Computed values

* HfV2S4Se2 (P-3m1): HSE06+D3(BJ) magnetization M 0.2 μB per atom
* CrMn2Ga (Fm-3m), +1.2% biaxial strain in the (001) plane: DFT (r2SCAN) (remark: doubtful: the run may have ended in a false, metastable or unconverged electronic or spin state) magnetization M 2.9 μB per atom
* trigonal MgMn3Se2Te2 (P3m1, #156), pressurized to 8 GPa: DFT (LDA) magnetization M 0.7 μB per atom
* tetragonal Ti6Mn4FeRu (I4/mmm, #139): PBEsol+SOC magnetization M 0.2 μB per atom
* orthorhombic CrNiIrPt (Pmmm, #47): hybrid DFT (HSE06) magnetization M 1.1 μB per atom
* CaCrOTe (Pmn21): DFT (r2SCAN) magnetization M 0.1 μB per atom
* rhombohedral PtNi (R-3m, #166), (11-20) plane strained biaxially by +0.5%: LDA+SOC magnetization M 0.4 μB per atom [experiment: unstrained Ni0.5Pt0.5 (alloy, Fm-3m): saturation moment per atom 0.22 μB (average moment per atom)]
* 2H-VSe2 (P63/mmc): r²SCAN+SOC magnetization M 0.3 μB per atom
* RuCo2GeSi2 (P4mm): DFT (r2SCAN) magnetization M 0.3 μB per atom
* VInF3 (Pm-3m), -1% biaxial strain in the (111) plane: PBEsol+U magnetization M 0.0 μB per atom
* AlB2-type MnB2 (P6/mmm, #191), under +2.25% shear between [0001] and [11-20]: r²SCAN+rVV10 magnetization M 0.0 μB per atom [experiment: unstrained MnB2 (AlB2 type, P6/mmm): saturation moment per atom 0.0833 μB (bulk magnetic measurements)]
* tetragonal NaFeI4 (I-4, #82): DFT (r2SCAN) (remark: not the ground state) magnetization M 0.8 μB per atom
* K2EuCdBiSb (I212121): DFT (PBEsol) magnetization M 1.2 μB per atom
* MgTi2Pt2 (Immm), on the lattice of MgSc2Pt2: hybrid DFT (HSE06) magnetization M 0.5 μB per atom
* cubic perovskite BaFeO3: LDA (VWN) magnetization M 0.7 μB per atom [experiment: saturation moment per atom 0.7 μB (cubic perovskite, powder, in a saturating field, magnetisation)]
* tetragonal Ba3Ti2Se6 (I4/mmm, #139): DFT (PBEsol) (remark: doubtful) magnetization M 0.1 μB per atom
* NiY2GeO6 (R-3): DFT (PBEsol) magnetization M 0.2 μB per atom
* rhombohedral Na3MnH6 (R-3, #148), (11-20) plane strained biaxially by -3.6%: DFT (r2SCAN) magnetization M 0.2 μB per atom
* ZrCoNiGa (Imm2): TM magnetization M 0.5 μB per atom
* rhombohedral Ge2MoSiO6 (R3, #146): DFT (LDA) magnetization M 0.2 μB per atom
* orthorhombic ZrTiPbO2 (Cmcm, #63): TM magnetization M 0.2 μB per atom
* tetragonal MnMg3Se4 (P-42m, #111): N12 magnetization M 0.0 μB per atom
* cubic Ni8N (Fm-3m, #225): r²SCAN+SOC magnetization M 0.4 μB per atom
* B2 MnPd (Pm-3m), -2.4% biaxial strain in the (001) plane: SCAN (remark: not the ground state) magnetization M 2.3 μB per atom
* CaMgVI6 (P312), +2% biaxial strain in the (0001) plane: r²SCAN+D3(BJ)+SOC magnetization M 0.3 μB per atom
* tetragonal YMoGe (P4/nmm, #129), same cell size and shape as YTaGe: hybrid DFT (HSE06) magnetization M 0.2 μB per atom
* monoclinic Zr3Ir6FeCo2 (C2/m, #12): MS-B86bl (remark: not the ground state) magnetization M 0.2 μB per atom
* rock-salt CrC, (110) plane strained biaxially by -1.6%: WC magnetization M 0.6 μB per atom
* tetragonal Rb2MnI4 (I4/mmm, #139), (001) plane strained biaxially by -2.25%, remaining dimensions unchanged: DFT (PBEsol) magnetization M 0.0 μB per atom
* tetragonal NbFePtPd (I-4m2, #119): DFT (r2SCAN) magnetization M 0.5 μB per atom
* cubic CoIr7 (Fm-3m, #225): DFT (LDA) magnetization M 0.0 μB per atom
* cubic MnRuPdAl (F-43m, #216), same cell size and shape as MnRuNiAl: r²SCAN+SOC magnetization M 1.0 μB per atom